Calculated properties

Task: estimate the GGA-PBE result for In5AlP2As4 (Pm, monoclinic) ((001) plane strained biaxially by -0.8%).
Answer: volume 27 A^3/atom

Task: estimate the SCAN result for Pb2TiTaO6 (lead titanium tantalum oxide) (P4/mmm, tetragonal) (+0.8% uniaxial deformation along [110]) (remark: doubtful).
Answer: maximum local spin moment 0.530 μB

Q: What does GGA-PBEsol give for cubic barium chloride (ε = +1.5% along [001], all other strain components zero)?
A: The low-frequency dielectric constant is 8.
When unstrained BaCl2 (Pnma) is measured, the static permittivity is 11.4 (293 K, anhydrous).

Task: estimate the PET-OMat-S (machine-learned potential) result for BaPb2P2 (P-3m1).
Answer: frequency of the lowest Γ-point optical mode (negative values denote imaginary frequencies) 39.92 cm^-1

Q: What does GGA-PBEsol give for Cs2TeI6 (cesium tellurium iodide) (Fm-3m, cubic) (-1% uniaxial deformation along [111])?
A: The a-axis lattice constant is 11.59 Å, the calculated density is 4.929 g/cc, the mean nearest-neighbour distance is 3.187 Å, the d_min(Te–first shell) is 2.932 Å, the maximum distance from Te to its first-shell neighbors is 2.932 Å and the mean transverse strain ε_trans is 0.240 %.
When unstrained Cs2TeI6 (Fm-3m) is measured, a = 11.589 Å (10 K, time-of-flight neutron powder diffraction). When unstrained Cs2TeI6 (cubic, Fm-3m) is measured, the density is 4.7 g/cm³.

Q: What does GGA-PBEsol give for cubic perovskite calcium stannate?
A: The CBM effective mass is 0.22 m₀.

Q: What does PBE+D3(BJ) give for Zn4Te3S (P-43m, cubic)?
A: The calculated smallest direct gap is 1.073 eV.

Task: estimate the r²SCAN result for perovskite thallium manganese fluoride (+1.5% uniaxial deformation along [001]).
Answer: calculated density 6.900 g/cc, mean nearest-neighbour distance 2.288 Å, d_min(Tl–first shell) 2.978 Å, maximum distance from Tl to its first-shell neighbors 3.007 Å and mean transverse strain ε_trans -0.431 %
In experiments on unstrained TlMnF3 (cubic perovskite, Pm-3m), the density is 6.79 g/cm³.